Simulation summary

Q: What does HSE03 give for Sc2InN3 (I4/mmm) (-1.5% biaxial strain in the (001) plane, other dimensions held)?
A: The calculated band-gap energy is 1.32 eV.

Task: estimate the HSE06@PBE result for vacancy-ordered double perovskite cesium hexachlorotellurate (under uniaxial strain of -0.5% in the [110] direction).
Answer: calculated band-gap energy 3.41 eV
As measured, unstrained Cs2TeCl6 (Fm-3m) has an optical gap of 2.51 eV (powder, optical absorption edge).

Q: What does PW91 give for orthorhombic intermetallic MoW (Cmm2, No. 35)?
A: The calculated band-gap energy is 0.00 eV.

Q: What does GW (G0W0 from PBE) give for tetragonal KCsHCl (P4mm, No. 99) (under uniaxial strain of -1.2% in the [001] direction)?
A: The calculated band-gap energy is 5.26 eV.

Task: estimate the GGA-PBE result for hexagonal Li3Sb (P63/mmc).
Answer: calculated band-gap energy 0.51 eV
In experiments on it, the band gap is 1.0 eV (α, Na3As type, thermal gap, approximate).

Q: What does GGA-PBE give for a two-dimensional crystal of GeInSbTe4 (in the GeBiSbTe4 lattice)?
A: The calculated band-gap energy is 0.45 eV.

Q: What does r²SCAN give for orthorhombic Sn3GeO8 (Pmmm, No. 47)?
A: The calculated band-gap energy is 1.54 eV.

Task: estimate the GGA-PBEsol result for trigonal AlB2N2P (P3m1, No. 156).
Answer: calculated band-gap energy 0.50 eV